First-principles data

## ordered CdTe0.75Se0.25 (I-42m)
G0W0 from r2SCAN results
one-shot GW band gap: 1.66 eV

## Ho6WO12 (R-3)
G0W0 from r2SCAN results
remark: 4f levels left out
one-shot GW band gap: 5.09 eV

## InTeS (P2_1/c)
G0W0 from r2SCAN results
one-shot GW band gap: 0.70 eV

## MgSbO2Cl (P2_1/m), atoms: as cut
G0W0 from r2SCAN results
one-shot GW band gap: 5.17 eV

## zirconium(IV) molybdate (ZrMo2O8) (C2/c)
G0W0 from r2SCAN results
one-shot GW band gap: 4.79 eV

## BaBAsO5 (P3121)
G0W0 from r2SCAN results
one-shot GW band gap: 7.27 eV

## magnesium metastannate (MgSnO3) (Cmcm)
G0W0 from r2SCAN results
one-shot GW band gap: 4.55 eV
experiment: MgSnO3 (phase not stated): optical gap = 3.38 eV (film, direct allowed, spray-deposited from 1:1 Mg:Sn solution, annealed at 500 C, Tauc plot)

## Rb2CdSiSe4 (I-42m)
G0W0 from r2SCAN results
one-shot GW band gap: 4.11 eV

## Nb2SbO6F (Imma)
G0W0 from r2SCAN results
one-shot GW band gap: 3.20 eV

## BiSb3Te6 (Pmc21)
G0W0 from r2SCAN results
one-shot GW band gap: 0.92 eV
experiment: BiSb3Te6 (alloy, R-3m): band gap = 0.17 eV (FTIR absorption edge)

## weberite-type La3TaO7
G0W0 from r2SCAN results
one-shot GW band gap: 5.66 eV
experiment: band gap = 4.6 eV (orthorhombic weberite)

## tetragonal thallium indium telluride (I4/mcm)
G0W0 from r2SCAN results
one-shot GW band gap: 1.18 eV
experiment: band gap = 0.86 eV (indirect)

## CaCdSiSe4 (Ama2)
G0W0 from r2SCAN results
one-shot GW band gap: 3.35 eV

## RbK2TbV2O8 (P-3m1)
G0W0 from r2SCAN results
remark: 4f levels left out
one-shot GW band gap: 6.02 eV

## Sc3GaO6 (R-3)
G0W0 from r2SCAN results
one-shot GW band gap: 7.10 eV

## Mg2ZnTe3 (Cc)
G0W0 from r2SCAN results
one-shot GW band gap: 3.53 eV

## BaLa2ZnO5 (I4/mcm)
G0W0 from r2SCAN results
one-shot GW band gap: 5.36 eV
experiment: optical gap = 4.7 eV (roughly, from a Tauc plot for an indirect gap, at an unstated temperature, by diffuse reflectance, on a powder)

## yttrium oxyselenide (Y2O2Se) (P-3m1)
G0W0 from r2SCAN results
one-shot GW band gap: 3.93 eV

## CdI (P-3m1)
G0W0 from r2SCAN results
one-shot GW band gap: 2.91 eV